1. Al2InN3 (space group P3m1), Pb_Al (site 2 of 4), 25% Pb: WC (remark: doubtful) net spin moment of the cell 0.000 μB, largest spin moment on one atom 0.000 μB
2. chalcopyrite Ga2PAs(110) surface, 9.8 Å film: PBE+D3 ionization potential 5.1 eV
3. Sn3SiS8 (space group C2/m), 2D slab, 2 layers: LDA ionization potential 6.7 eV
4. AlIrCu (space group Pmmm), neutral C_i, 24-atom cell, from the pure elements: PBE (remark: doubtful: it includes the strain energy of another functional's geometry) defect formation energy 1.5 eV
5. BiSbTe3, Mn_Bi in a sheet, 1 in 4: r2SCAN (remark: doubtful) work function 4.9 eV
6. pyrite PdSe2, neutral Se_i, 24-atom cell, Pd-rich: optB88-vdW (remark: doubtful: it includes the strain energy of another functional's geometry) defect formation energy 4.7 eV
7. SbVC2 (space group R3m), neutral vanadium-on-Sb antisite defect, 28-atom cell, from the pure elements: PBEsol (remark: doubtful: it includes the strain energy of another functional's geometry) defect formation energy -0.8 eV
8. cubic SnMg2(111) surface, 7.8 Å film: PET-OMat-S (machine-learned potential) surface energy 0.4 J/m²
9. In4Se3S (space group C2/m): r2SCAN+D3(BJ) mean electron mass 0.13 electron masses
10. Na2PdC2 (space group P-3m1), (11-20) surface, 6.7 Å film: HSE06@PBE calculated band gap 1.6 eV [expt.: bulk Na2PdC2 (P-3m1): smallest direct gap = 2.09 eV (powder, diffuse reflectance)]
11. Sn4Pt (space group Ccce): PBEsol lattice constant a 6.423 Å, lattice constant b 11.41 Å, lattice constant c 6.382 Å, density 9.513 g/cm³, mean distance to the nearest neighbour 2.788 Å, shortest distance between two atoms 2.788 Å [expt.: a = 6.421, b = 11.359, c = 6.377 Å (orthorhombic Sn4Pt type, single crystal, 300 K, Ccca setting, single-crystal X-ray diffraction, on the paper's own axes)]
12. LiCsBr2 (space group P4/nmm): PBE lattice constant a 5.229 Å, lattice constant c 10.12 Å